DFT results

PtTe (R-3m), biaxially strained by +1.6% in the (0001) plane | r2SCAN+D3(BJ) (remark: without LO-TO splitting) | highest Γ-point phonon frequency: 174 cm-1 [measured: PtTe (R-3m): highest zone-centre phonon 185.1 cm⁻¹ (film, Raman)]
Hf2RhZn (Fm-3m) | DFT-HSE06 (remark: without LO-TO splitting) | highest Γ-point phonon frequency: 171 cm-1
Sr2Zn2BiSbF2 (P4mm) | PET-MAD-S 1.6 (machine-learned potential) (remark: without LO-TO splitting) | highest Γ-point phonon frequency: 260 cm-1
Au3In (Pmmn), at 6 GPa | DFT-r2SCAN (remark: without LO-TO splitting) | highest Γ-point phonon frequency: 169 cm-1
AuInSn2 (P4/mmm) | PET-OMat-S (machine-learned potential) (remark: without LO-TO splitting) | highest Γ-point phonon frequency: 108 cm-1
Ca3WO6 (P21/c), -1.2% biaxial strain in the (100) plane | DFT-HSE06 (remark: without LO-TO splitting) | highest Γ-point phonon frequency: 840 cm-1 [measured: unstrained Ca3WO6 (P21/c): highest zone-centre phonon 811 cm⁻¹ (powder, Raman)]
SrMgSb (I4/mmm) | DFT-r2SCAN (remark: without LO-TO splitting) | highest Γ-point phonon frequency: 227 cm-1
Ti3Ge5As (C2) | DFT-PBEsol (remark: without LO-TO splitting) | highest Γ-point phonon frequency: 283 cm-1
MnCo4Cd2In (Pmmm), lattice parameters set to MnCo4Al2In values | DFT-r2SCAN (remark: doubtful; without LO-TO splitting) | highest Γ-point phonon frequency: 325 cm-1
delafossite AgInO2 (R-3m), -3% uniaxial strain along [11-20], other dimensions held | PET-OMat-S+D3(BJ) (machine-learned potential) (remark: without LO-TO splitting) | highest Γ-point phonon frequency: 603 cm-1 [measured: unstrained AgInO2 (3-layer polytype, R-3m): highest zone-centre phonon 614 cm⁻¹ (powder, Raman)]
MgCaSe2 (R3m) | DFT-r2SCAN (remark: without LO-TO splitting) | highest Γ-point phonon frequency: 289 cm-1
C15 TiCr2, biaxially strained by -3% in the (001) plane | MACE-MPA-0 (machine-learned potential) (remark: without LO-TO splitting) | highest Γ-point phonon frequency: 371 cm-1
Ta5Pd2 (I4/mmm), biaxially strained by +1.6% in the (001) plane | DFT-r2SCAN (remark: without LO-TO splitting) | highest Γ-point phonon frequency: 184 cm-1
Zr4Ta4Se3S (I4mm) | r2SCAN+D3(BJ) (remark: without LO-TO splitting) | highest Γ-point phonon frequency: 333 cm-1
Ba2AuP (Fm-3m), biaxially strained by +0.75% in the (111) plane | DFT-PBEsol (remark: without LO-TO splitting) | highest Γ-point phonon frequency: 150 cm-1
ordered Ge0.625Si0.375 (Cm), biaxially strained by +2% in the (010) plane | DFT-r2SCAN (remark: without LO-TO splitting) | highest Γ-point phonon frequency: 400 cm-1